DFT results

compound	space group	case	method	remark	result	lab value
Ti	Fm-3m	-	vdW-DF-cx	-	density of states within about 0.2 eV of the Fermi level 1.743 states/eV per atom; mean Fermi velocity 3.367 10⁵ m/s	-
TiO(10-10) slab	P-62m	7.1 Å film	LDA	-	surface energy 2.37 J/m2	-
alpha-SnSe	-	sheet, 3 layers	optB88-vdW	-	calculated band gap 0.95 eV	SnSe (alpha phase monolayer, staggered black-phosphorus type, Pnma): band gap = 2.12 eV (monolayer, film, 4.2 K, scanning tunneling spectroscopy)
AlBN2	R3m	(11-20) surface, 7.1 Å film	HSE06@PBE	-	calculated band gap 3.40 eV	-
LaNi2P2(100) slab	I4/mmm	6.0 Å film	PBE	-	surface energy 1.30 J/m2	-
In4BAs2Sb3	Cm	V_In^{×} center (next to 1 As and 3 Sb), 30-atom cell	r2SCAN	-	density of states within about 0.4 eV of the Fermi level 0.214 states/eV per atom	-
BaPbZr2O6	Amm2	V_O^{×} center (6-fold site), 30-atom cell	PBEsol	doubtful	calculated gap between filled and empty levels 0.117 eV	-
CoAg	P-6m2	-	RPBE	-	elastic constant C11 195.2 GPa; elastic constant C12 109.8 GPa; elastic constant C13 58.37 GPa; elastic constant C33 172.7 GPa; elastic constant C44 31.13 GPa; Poisson's ratio (Hill average) 0.334	-
TaRuCoAl	P4mm	-	MACE-MPA-0 (machine-learned potential)	without LO-TO splitting	top optical phonon 338 cm-1	-
Ta2O5	Pmmn	Hf substituting for Ta, 25% Hf	r2SCAN	doubtful	net spin moment of the cell 0.917 μB	-
FeGaCl6	R3	sheet, 2 layers	rev-vdW-DF2	doubtful: the run may have ended in a false, metastable or unconverged electronic or spin state	largest spin moment on one atom 0.941 μB	-
ordered Cd0.5Zn0.5S0.5Se0.5(11-20) slab	R3m	4.1 Å film	PET-OMAD-S+D3(BJ) (machine-learned potential)	-	surface energy 0.56 J/m2	-
Co4Pt2Ni(100) slab	C2/m	12.7 Å film	PBEsol	-	mean distance to the nearest neighbour 2.428 Å; distance between the film's outermost nuclei 11.54 Å; shortest distance between two atoms 2.319 Å	-
ordered Hf0.5Zr0.5(11-20) slab	P-6m2	7.9 Å film	PBEsol	doubtful	density of states within about 0.2 eV of the Fermi level 0.937 states/eV per atom	-
PtIn2	Fm-3m	-	PBEsol	-	density of states within about 0.4 eV of the Fermi level 0.415 states/eV per atom	-
Sc2PdPtSb2	P-4m2	-	PBEsol	doubtful: the gap is so narrow that the bands may be inverted	hole mass (harmonic mean over directions) 0.273 m_e	-
Si2CGe(11-20) slab	R3m	8.5 Å film	PBE+D3(BJ)	-	work function 4.59 eV	-
R8 Si	R-3	As substituting for Si (site 2 of 2), 1 in 32	LDA	doubtful: it includes the strain energy of another functional's geometry	substitution energy 0.45 eV	-
TiMoN(100) slab	Imma	4.1 Å film	optB88-vdW	doubtful: it includes the strain energy of another functional's geometry	surface energy 2.17 J/m2	-
MoTi(110) slab	Pm-3m	6.6 Å film	PBEsol	-	surface energy 2.33 J/m2	-
3R-InSe	-	Cd_In center (site 1 of 2), 1 in 14	vdW-DF2	-	calculated gap between filled and empty levels 0.000 eV	-
BiSb3Te6	P1	V_Te^{×} center (site 2 of 6), 30-atom cell, from the pure elements	PET-OMAD-S+D3(BJ) (machine-learned potential)	-	defect formation energy 1.59 eV	-
ordered Ta0.75Nb0.25C	Pm-3m	-	LDA	-	energy of formation -0.69 eV/atom	-
Sn2PbGe5Te2Se6	Cm	-	LDA	doubtful: it includes the strain energy of another functional's geometry	energy of mixing from SnGe3TeSe3 and SnPb3TeSe3 in the Pm structure 26.74 meV/atom	-